Computed values

[DFT-PBE] tetragonal Ir2UGe2 (P4/nmm, tetragonal): net magnetic moment = 0.00 μB per atom
[DFT-r2SCAN] triclinic IrBiLaO6 (P-1, triclinic): energy above competing phases = 20 meV/atom
[DFT-r2SCAN] TiNiGa (P-62m): net magnetic moment = 0.10 μB per atom
[r²SCAN+rVV10] orthorhombic PdSeS (Pca21, orthorhombic): calculated band gap = 0.08 eV [measured: PdSeS (alloy, Pbca): band gap 0.65 eV]
[the Bethe-Salpeter equation (on r²SCAN's bands)] Li2SiO3 (Cmc21): binding energy of the lowest singlet exciton by the Bethe-Salpeter equation = 1.249 eV, height of the first bright exciton above the lowest singlet = 0.000 meV, separation of the lowest singlet from the first that isn't dark = 0.000 meV, total oscillator strength of the first bright exciton = 0.55 per nm³, best-polarised oscillator strength of the first bright exciton = 1.6 per nm³, height of the lowest singlet exciton above the lowest triplet = 244.3 meV
[the RPA on formation and cohesion (on PBEsol's orbitals)] rhombohedral Ni2Li3Si2 (R-3m, rhombohedral): formation energy by the RPA = -0.39 eV per atom
[DFT-PBE] hexagonal PbHgSr (P63mc, hexagonal): net magnetic moment = 0.00 μB per atom
[r²SCAN+U] tetragonal CrFeCl2F4 (P42nm, tetragonal): net magnetic moment = 0.25 μB per atom